{"compound": "CaTa2O6", "space_group": "Pnma", "method": "DFT (r2SCAN)", "cell volume per atom [Å^3/atom]": 12.4, "measured": "volume = 12.41 Å³/atom (diffraction)"}
{"compound": "HgBaO₂", "space_group": "R3̄m", "method": "DFT (r2SCAN)", "E_f [eV atom⁻¹]": -1.78}
{"compound": "UPt8", "space_group": "I4/mmm", "system": "(211) surface", "method": "r2SCAN+rVV10", "workfunction [eV]": 4.76}
{"compound": "Ta₂BaO₆", "space_group": "P3̄1m", "system": "chromium substituting for tantalum (Cr_Ta)", "method": "the study of a defect in HSE06 (with r2SCAN's lattice and size correction)", "E_C − E_D (HSE06) [eV]": 4.91, "acceptor transition level of the defect above the valence band maximum (HSE06) [eV]": 1.66, "HSE06 ionization energy of the deepest defect level, measured from the nearer band edge [eV]": 2.55}
{"compound": "RbCsS", "space_group": "P4/nmm", "method": "r2SCAN+rVV10", "cell volume per atom [Å^3/atom]": 37.3}
{"compound": "ZnMgTe₂", "space_group": "Pmn2₁", "method": "r2SCAN+rVV10", "E_f [eV atom⁻¹]": -0.77}
{"compound": "V₄Ba₃O₁₃", "space_group": "C2/c", "system": "praseodymium substituting for barium (Pr_Ba)", "method": "the study of a defect in HSE06 (with r2SCAN's lattice and size correction)", "E_C − E_D (HSE06) [eV]": 1.03, "HSE06 ionization energy of the deepest defect level, measured from the nearer band edge [eV]": 1.03}
{"compound": "Sb4Te3S3", "space_group": "Cm", "method": "derived from HSE06, and from the study of doping limits (r2SCAN+rVV10, against HSE06's band edges)", "doping-limit window width [eV]": 0.61}
{"compound": "Ni₂NdSrGe₄", "space_group": "Amm2", "method": "DFT (r2SCAN)", "remark": "4f moments left out", "net spin moment [Bohr magnetons per atom]": 0.00}
{"compound": "TaTiN", "space_group": "P3m1", "method": "DFT (r2SCAN)", "B_0 [GPa]": 249}
{"compound": "CuPd₆Mn₂", "space_group": "Immm", "method": "DFT (r2SCAN)", "crystal density [g/cm3]": 10.30, "energy relative to the most stable decomposition products [meV per atom]": 31, "E_coh [eV atom⁻¹]": 4.20, "total density of states (TDOS) at E_F [per eV per atom]": 0.40}
{"compound": "TiFe₃Bi₃SrO₁₂", "space_group": "P1", "method": "r2SCAN+U", "maximum local moment m_max [μ_B]": 3.94, "volume magnetization μ_0M [T]": 0.23, "energy of the lowest non-ferromagnetic order relative to the ferromagnetic state [meV per magnetic atom]": -145}
{"compound": "SrCaGe", "space_group": "Pnma", "system": "(100) surface", "method": "DFT (r2SCAN)", "E_surf [J/m^2]": 0.68}
{"compound": "L12 In₃Tm", "system": "(111)-oriented surface", "method": "DFT (r2SCAN)", "remark": "on (111), O next to Tm, H to In and Tm", "DFT-r2SCAN reaction barrier for H₂O dissociation from the adsorbed molecular precursor [eV]": 0.76, "energy of dissociatively adsorbed H₂O with adjacent fragments, using the r²SCAN functional [eV]": -0.93, "H₂O dissociation TS energy (r2SCAN) [eV]": -0.093}
{"compound": "ZnPdSr₂", "space_group": "R3m", "method": "DFT (r2SCAN)", "B_0 [GPa]": 25}
{"compound": "Ru₂YCP", "space_group": "Cmcm", "method": "r2SCAN+rVV10", "Wulff-averaged surface energy [J/m^2]": 2.08, "relative area of the most exposed facet family in the Wulff construction [%]": 56, "flatness of the equilibrium crystal habit": 1.01, "elongation of the Wulff polyhedron": 1.31, "equilibrium morphology sphericity": 0.92, "energy of formation of a 5 nm nanocrystal [eV atom⁻¹]": -0.545}
{"compound": "In₅CuRh₆", "space_group": "Cmmm", "method": "DFT (r2SCAN)", "E_f [eV atom⁻¹]": -0.45}
{"compound": "TaHfC₂", "space_group": "R3̄m", "method": "DFT (r2SCAN)", "shear modulus μ [GPa]": 220, "Young's modulus E [GPa]": 528, "measured": "TaHfC2 (alloy, Fm-3m): Young's modulus = 523.8 GPa"}
{"compound": "Zn₄Sr₃Ge₄", "space_group": "Immm", "system": "(017)-oriented surface", "method": "r2SCAN+rVV10", "workfunction [eV]": 3.65}
{"compound": "InPdSc₂", "space_group": "P4/mmm", "method": "DFT (r2SCAN)", "E_f [eV atom⁻¹]": -0.73}
{"compound": "rutile-type RhO₂", "method": "DFT-PBEsol", "net spin moment [Bohr magnetons per atom]": 0.00}
{"compound": "SnHgAg₂Te₂Se₂", "space_group": "C2", "system": "(100)-oriented surface", "method": "r2SCAN+rVV10", "ionization potential (IP) [eV]": 5.12}
{"compound": "LaTl₃O₆", "space_group": "P2₁/m", "system": "(100)-oriented surface", "method": "DFT (r2SCAN)", "E_surf [J/m^2]": 0.80}
{"compound": "SnDy₄Te₃", "space_group": "I4/mmm", "method": "DFT (r2SCAN)", "remark": "4f moments left out", "net spin moment [Bohr magnetons per atom]": 0.00}